| Formula | Symmetry | Case | measured | Theory | Remark | Result |
|---|---|---|---|---|---|---|
| spinel cadmium dichromium tetraoxide | No. 227 | - | - | PBE+U | - | formation enthalpy -2.1 eV atom⁻¹ |
| cubic BiAlO3 | - | - | - | PBEsol+D3 | - | electron band mass 0.19 m_e |
| W6Ta | No. 139 | - | - | EAM (force field) | - | K0 289 GPa |
| Tl3AsS3 | No. 160 | - | volume = 26.41 Å³/atom (diffraction) | PBE | - | mean atomic volume 29 Å³ per atom |
| ZrLa2SrO6 | No. 14 | - | - | PBEsol | - | calculated band gap Eg 2.8 eV |
| Fe2O3 | R-3c | +1% biaxial strain in the (10-10) plane | - | MACE-MPA-0 (machine-learned potential) | - | elastic strain energy 1.778 meV/atom; mean biaxial stress (tension positive) 2.653 GPa |
| CdZn3O4 | P3m1 | +3% uniaxial strain along [0001] | - | PBEsol | - | average Poisson strain -1.082 % |
| SnSi7 | I-42m | - | - | PBE | - | mean atomic volume 22 Å³ per atom |
| Ta2O5 | I4/mmm | - | Ta2O5 (Pmmm): volume = 12.73 Å³/atom (diffraction) | LDA | - | mean atomic volume 19 Å³ per atom |
| Zr2SSeTe2 | No. 156 | lattice fixed to that of Mo2SSeTe2 | - | LDA | - | N(E) within ~0.2 eV of EF 0.933 states/eV per atom |
| Nb3TaC4 | No. 221 | - | - | PBE | - | formation enthalpy -0.6 eV atom⁻¹ |
| Mn2Sc2Ca4O11 | No. 123 | - | - | HSEsol | not the ground state | calculated band gap Eg 1.8 eV |
| SnSi7C8 | No. 6 | strained +4.5% in shear between [010] and [100] | - | WC | - | calculated band gap Eg 1.2 eV |
| CoRe6Mo | No. 187 | under biaxial strain of +2% in the (11-20) plane | - | PBEsol | - | unit-cell parameter a 5.508 Å; c-axis lattice parameter 4.489 Å; calculated density 18.25 g cm⁻³; average nearest-neighbor distance ⟨dNN⟩ 2.654 Å; shortest Mo–X distance (X in the first shell) 2.679 Å; maximum distance from Mo to its first-shell neighbors 2.763 Å |
| VTaO5 | No. 107 | - | VTaO5 (Pnma): volume = 16.19 Å³/atom (diffraction) | PET-OMAD-S (machine-learned potential) | - | mean atomic volume 17 Å³ per atom |
| NiPt2Ge2 | No. 38 | P = 7.5 GPa | - | PBEsol | - | mean atomic volume 15 Å³ per atom |